{"compound": "Zn₂CdBeTe₄", "space_group": "R3m", "method": "HSE06", "calculated lowest direct band-gap energy E_dir [eV]": 2.026}
{"compound": "Sr₄SSe₃", "space_group": "P4/mmm", "method": "HSEsol", "calculated lowest direct band-gap energy E_dir [eV]": 3.034}
{"compound": "wurtzite InSb", "system": "+5.4% shear strain between [1-100] and [0001]", "expt.": "unstrained InSb (F-43m): band gap = 0.16 eV", "method": "r2SCAN", "remark": "doubtful: the gap is so narrow that the bands may be crossed or inverted", "calculated lowest direct band-gap energy E_dir [eV]": 0.142}
{"compound": "YLiSeTe", "space_group": "R3m", "method": "DD-RSH-CAM", "calculated lowest direct band-gap energy E_dir [eV]": 3.099}
{"compound": "IrNaTl₂F₆", "space_group": "Fm3̄m", "method": "SCAN", "calculated lowest direct band-gap energy E_dir [eV]": 2.051}
{"compound": "Zn₂CdCaS₄", "space_group": "Amm2", "system": "+0.75% uniaxial strain along [100]", "method": "HSE06", "calculated lowest direct band-gap energy E_dir [eV]": 2.808}
{"compound": "Sc2CF2", "space_group": "P-3m1", "method": "r2SCAN", "calculated lowest direct band-gap energy E_dir [eV]": 1.706}
{"compound": "Cu₂AgFrSe₂", "space_group": "C2/m", "method": "PBEsol", "calculated lowest direct band-gap energy E_dir [eV]": 1.518}
{"compound": "PbCl₂", "space_group": "P2₁/m", "system": "+1.5% biaxial strain in the (100) plane", "expt.": "unstrained PbCl2 (orthorhombic, Pnma): band gap = 4.88 eV (298 K)", "method": "HSE06", "calculated lowest direct band-gap energy E_dir [eV]": 4.746, "strain energy per atom [meV atom⁻¹]": 1.243, "mean in-plane stress σ∥ (positive = tensile) [GPa]": 0.419}
{"compound": "InTlCs₂Br₄", "space_group": "P2/m", "method": "DD-r²SCANH", "calculated lowest direct band-gap energy E_dir [eV]": 4.815}
{"compound": "MgPb₂S₃", "space_group": "P3̄m1", "method": "GLLB-SC", "calculated lowest direct band-gap energy E_dir [eV]": 1.695}
{"compound": "orthorhombic InYO₃", "system": "-0.8% biaxial strain in the (010) plane", "method": "r2SCAN", "calculated lowest direct band-gap energy E_dir [eV]": 3.466}
{"compound": "K3GeSe3", "space_group": "C2/m", "system": "-1.2% biaxial strain in the (010) plane", "method": "GW (G0W0 from r²SCAN)", "calculated lowest direct band-gap energy E_dir [eV]": 3.739}
{"compound": "Cu2SiS3", "space_group": "Cmc21", "system": "+0.75% biaxial strain in the (010) plane", "expt.": "unstrained Cu2SiS3 (Cc): band gap = 2.56 eV (powder)", "method": "r2SCAN", "calculated lowest direct band-gap energy E_dir [eV]": 1.709}
{"compound": "α-Bi₂Se₃", "expt.": "band gap = 0.3 eV (quintuple-layer structure, ARPES)", "method": "HSE06+D3(BJ)", "calculated lowest direct band-gap energy E_dir [eV]": 0.573}
{"compound": "Nb₂SrBa₃O₉", "space_group": "P3̄m1", "system": "-4.5% biaxial strain in the (10-10) plane", "method": "HSE06", "calculated lowest direct band-gap energy E_dir [eV]": 4.405, "strain energy per atom [meV atom⁻¹]": 35.66, "mean in-plane stress σ∥ (positive = tensile) [GPa]": -8.271}
{"compound": "SrBa₂O₃", "space_group": "Cmcm", "system": "at 3 GPa", "method": "DD-RSH-CAM", "calculated lowest direct band-gap energy E_dir [eV]": 5.360}
{"compound": "eitelite MgNa₂C₂O₆", "method": "HSE06", "calculated lowest direct band-gap energy E_dir [eV]": 6.650}
{"compound": "ZnAlNO", "space_group": "Pmc21", "method": "r2SCAN", "calculated lowest direct band-gap energy E_dir [eV]": 2.915}
{"compound": "Ta₂SrS₅O", "space_group": "Cm", "system": "-1% uniaxial strain along [001]", "method": "r²SCAN50", "calculated lowest direct band-gap energy E_dir [eV]": 4.508}
{"compound": "Cu2InAlTe4", "space_group": "I-4", "method": "HSE12+SOC", "calculated lowest direct band-gap energy E_dir [eV]": 1.544}
{"compound": "Ta₃N₅", "space_group": "Cmcm", "system": "+0.75% biaxial strain in the (010) plane", "method": "HISS+SOC", "calculated lowest direct band-gap energy E_dir [eV]": 3.036}
{"compound": "Al₂CuAgO₄", "space_group": "P6̄m2", "system": "-1% biaxial strain in the (0001) plane", "method": "rMS-RPBEl", "calculated lowest direct band-gap energy E_dir [eV]": 2.133}
{"compound": "Sc2AsPSe8", "space_group": "P1", "method": "HSE06+D3(BJ)", "calculated lowest direct band-gap energy E_dir [eV]": 0.955}
{"compound": "CaBaS₂", "space_group": "R3̄m", "system": "on the lattice of SrCaS2", "method": "PBEsol", "calculated lowest direct band-gap energy E_dir [eV]": 2.056}
{"compound": "Ca5Se4Te", "space_group": "I4/m", "system": "-1% biaxial strain in the (001) plane", "method": "M06", "calculated lowest direct band-gap energy E_dir [eV]": 4.173}
{"compound": "AuScSi", "space_group": "F4̄3m", "method": "TASK", "calculated lowest direct band-gap energy E_dir [eV]": 1.885}
{"compound": "NaAlSiSe4", "space_group": "I-4", "method": "HSE06", "calculated lowest direct band-gap energy E_dir [eV]": 3.855}
{"compound": "Zn₂CdMgTe₄", "space_group": "R3m", "method": "r²SCAN+D3(BJ)-ATM", "calculated lowest direct band-gap energy E_dir [eV]": 1.462}
{"compound": "SiP", "space_group": "P3̄m1", "expt.": "SiP (Cmc21): band gap = 1.71 eV", "method": "LAK", "calculated lowest direct band-gap energy E_dir [eV]": 2.551}
{"compound": "GaInNa₂Te₄", "space_group": "I4̄2m", "method": "WC", "calculated lowest direct band-gap energy E_dir [eV]": 0.571}
{"compound": "Sn₄S₂SeTe", "space_group": "C2/m", "method": "r²SCAN+SOC", "remark": "doubtful: the gap is so narrow that the bands may be crossed or inverted", "calculated lowest direct band-gap energy E_dir [eV]": 0.130}